BaSnGe3O9 (P-6c2): calculated and measured properties

Highest zone-center phonon (calculated without LO-TO splitting): experiment: 904 cm⁻¹ (powder, Raman) | calculated: r²SCANh 935 cm⁻¹; DFT-r2SCAN 916 cm⁻¹
Lattice constant c: experiment: 10.233 Å (diffraction) | calculated: DFT-PBEsol 10.33 Å
Volume: experiment: 15.04 Å³/atom (diffraction) | calculated: PET-MAD-S 1.6 (machine-learned potential) 15.28 Å³/atom; rigid-ion Morse (force field) 16.05 Å³/atom; MACE-MPA-0 (machine-learned potential) 15.82 Å³/atom; DFT-PBEsol 15.32 Å³/atom; r²SCAN+rVV10 15.14 Å³/atom; r²SCANh 15.18 Å³/atom; DFT-r2SCAN 15.29 Å³/atom
Static dielectric constant: experiment: 8.53 (powder, microwave measurement at 14.41 GHz) | calculated: r²SCANh 8.6; DFT-r2SCAN 8.8
Lattice constant a: experiment: 6.894 Å (diffraction) | calculated: DFT-PBEsol 6.925 Å